[hybrid DFT (HSE06)] tetragonal Cu2HgI4, +1.2% uniaxial strain along [110]: calculated band gap Eg = 1.7 eV; vs experiment: Cu2HgI4 (I-42m): band gap = 1.96 eV (film, optical measurement)